YScTa2N4O2 (Cm) by r2SCAN → electron effective mass m* 0.41 m₀
SrMnIrP2 (I-4m2), (100) surface, 3.9 Å film by r2SCAN (remark: doubtful: it includes the strain energy of another functional's geometry) → γ_surf 0.88 J m-2
niobium germanide Nb8Ge (Fmmm), (010)-oriented surface, 9.7 Å thick film by r2SCAN → mean nearest-neighbour (NN) spacing 2.750 Å, film thickness (nucleus to nucleus) 8.041 Å, shortest interatomic distance 2.731 Å
YScN2 (I41/amd), (001) surface, 13.9 Å film by rev-vdW-DF2 → CBM depth below vacuum 3.46 eV
scandium rhodium copper boride Sc2Rh5CuB2 (P4/mbm), neutral scandium-on-rhodium antisite defect (4-fold site), 40-atom cell, chemical potentials of the pure elements by PBEsol → energy of formation 1.70 eV
Cu2ZnGeTe4 (I-4), Sc substituting for Zn, 1 in 4 by r2SCAN → substitution energy E_sub -0.99 eV
ilmenite-type ZnSnO3 (R-3), (10-11) surface, 17.5 Å film by HSE06 → CBM depth below vacuum 4.86 eV
zirconium molybdenum silicide Zr2Mo3Si4 (P21/c) by PBEsol → atomic volume 15.4 Å3/atom
zirconium nickel silicide ZrNiSi (Pnma) by r2SCAN → lattice parameter a 6.467 Å, cell parameter along the b axis 3.798 Å, cell parameter along the c axis 7.253 Å [experiment: a = 6.47, b = 3.815, c = 7.263 Å (quoted from experiment, on the paper's own axes)]
calcium tin selenide CaSn4Se5 (Immm), neutral vacancy on the tin sublattice (site 2 of 2), 30-atom cell, chemical potentials of the pure elements by MACE-MPA-0 (machine-learned potential) → energy of formation 0.51 eV
barium scandium oxide Ba2Sc2O5 (C2/c) by HSE06 → calculated largest gap near EF 4.793 eV, calculated occupied-unoccupied gap 4.793 eV
hafnium niobium titanium oxide HfNbTi2O8 (Pmm2), fluorine atom occupying an oxygen lattice site (site 8 of 8), sublattice concentration 1/16 by HISS → average DOS within approximately ±0.4 eV of the Fermi level 0.109 states/eV per atom
HfZrCN (I-4m2) by HSEsol → average DOS within approximately ±0.4 eV of the Fermi level 0.200 states/eV per atom
Cu4C4N4TeSeS2 (Cm) by HSE06 → nearest-neighbor distance averaged over Se atoms 1.819 Å, nearest-neighbor distance averaged over Te atoms 2.032 Å
BaMnP (P4/nmm), (100) surface, 7.5 Å film by r2SCAN → magnetic moment 0.67 μB per atom
ditantalum silicide (I4/mcm), titanium atom occupying a silicon lattice site, sublattice concentration 1/8 by PBEsol → substitution energy E_sub 3.10 eV
Al8P2As3Sb3 (Cm), Te substituting for Sb (site 1 of 3), 1 in 12 by SevenNet-0 (machine-learned potential) → substitution energy E_sub -0.30 eV
In2Sb4Se4Te5 (Cm), sheet, 2 layers by HSEsol → IP 5.45 eV
cadmium mercury telluride Cd2HgTe3 (Pmn21), (100)-oriented surface, 9.2 Å thick film by PBEsol → IP 5.14 eV
Fe2PtPdNi2 (P4/mmm), (110) surface, 11.1 Å film by r2SCAN → mean nearest-neighbour (NN) spacing 2.477 Å, film thickness (nucleus to nucleus) 9.640 Å, shortest interatomic distance 2.372 Å
silicon dioxide (C2), vanadium atom occupying a silicon lattice site (site 4 of 4), with 25% vanadium by LDA → total spin magnetic moment of the cell 1 μB, maximum spin magnetic moment on a single atom 0.889 μB
iron oxide Fe5O8 (C2/m) by PBEsol (remark: without LO-TO splitting) → maximum zone-center phonon frequency (no LO-TO splitting) 659 cm^-1
Cu-Al compound Cu3Al (P3m1), (11-20)-oriented surface, 6.6 Å thick film by r2SCAN+D4 → work function Φ 4.37 eV
NbNi3 (R-3m), (0001) surface, 6.4 Å film by HSE06 → calculated bandgap energy 0.00 eV
manganese cobalt gallium carbide Mn2Co4Ga2C, film, in (101) orientation,, approximately 8 Å thick, indexed in the unit cell of the ordered structure by PBEsol+DMFT → largest lasting magnetic moment of any d shell in the paramagnetic regime 3.312 μB, maximum instantaneous local moment of a d shell 3.520 μB
SrPdRuGe2 (I-4m2) by rMS-RPBEl (remark: doubtful: it includes the strain energy of another functional's geometry) → enthalpy of formation -0.62 eV per atom
NbPt7 (C2/m), neutral Nb-on-Pt antisite (next to 12 Pt), 32-atom cell, Pt-rich by r2SCAN+D3(BJ)-ATM → energy of formation 0.87 eV
Zr4V8W4C7N (Fmm2) by MACE-MPA-0 (machine-learned potential) → transverse acoustic velocity vT in polycrystalline form 3.614 km s⁻¹, Debye characteristic temperature from elastic data 517.9 K
cesium iron selenide CsFe2Se3 (Cmcm), (110)-oriented surface, 14.8 Å thick film by PBEsol+DMFT → largest lasting magnetic moment of any d shell in the paramagnetic regime 1.187 μB, maximum instantaneous local moment of a d shell 2.096 μB
HfZrSe2Te2 (Pm), neutral Te vacancy (site 1 of 4), 24-atom cell, from the pure elements by MACE-MPA-0 (machine-learned potential) (remark: doubtful: it includes the strain energy of another functional's geometry) → energy of formation 2.34 eV
Fe3Co3Ni2 (Fmmm) by EAM (force field) → atomic volume 11.2 Å3/atom
PtSe2Br2 (C2/m) by PET-OMat-S (machine-learned potential) (remark: doubtful: it includes the strain energy of another functional's geometry) → enthalpy of formation -0.39 eV per atom